First-principles data

compound, space group, lab value, theory, remark, volume [Å³/atom]
mercury chloride HgCl2, Pnma, volume 27.37 Å³/atom (diffraction), RPBE, it relaxed far from the starting structure, 48.6
tungsten boride WB4, P6_3/mmc, -, SCAN, -, 8.2